Crystal, Symmetry, Case, Theory, Remark, Result, observed
Y3GeC, Pnma, (100) surface, DFT-PBEsol, -, surface formation energy 1.20 J m-2, -
RhPt3Sb4 (rhodium platinum antimonide), "P2/m, No. 10", -, DFT (r2SCAN), -, total magnetic moment per atom 0.00 μ_B/atom, -
Sc3Ge6SbTe12, "P-1, No. 2", (101) slab, r²SCAN+rVV10, -, surface formation energy 0.33 J m-2, -
KSc2Sb2 (potassium scandium antimonide), "I4/mmm, No. 139", -, r²SCAN+rVV10, the magnetic order is undecided, site magnetic moment (max.) 0.31 μB; magnetization 0.00 T; absolute spin polarisation at the Fermi level 0.00 %; energetic preference for ferromagnetism over the lowest-lying alternative ordering -1 meV per magnetic atom, -
GaAsO4, "P2/c, No. 13", -, r²SCAN+rVV10, -, cell volume per atom 9.3 Å^3/atom, "GaAsO4 (P3121): volume 13.61 Å³/atom (173 K, diffraction)"
Al7P5Se3, "P3m1, No. 156", -, r²SCAN+rVV10, -, total magnetic moment per atom 0.00 μ_B/atom, -
Hf3BN2, "Immm, No. 71", "neutral N-site vacancy, at the N-rich extreme", DFT (r2SCAN), -, E_form 3.69 eV, -
FeCoAs4 (iron cobalt arsenide), "P2/m, No. 10", -, DFT (r2SCAN), the magnetic order is undecided, site magnetic moment (max.) 0.81 μB; magnetization 0.00 T; absolute spin polarisation at the Fermi level 17 %; energetic preference for ferromagnetism over the lowest-lying alternative ordering -4 meV per magnetic atom, -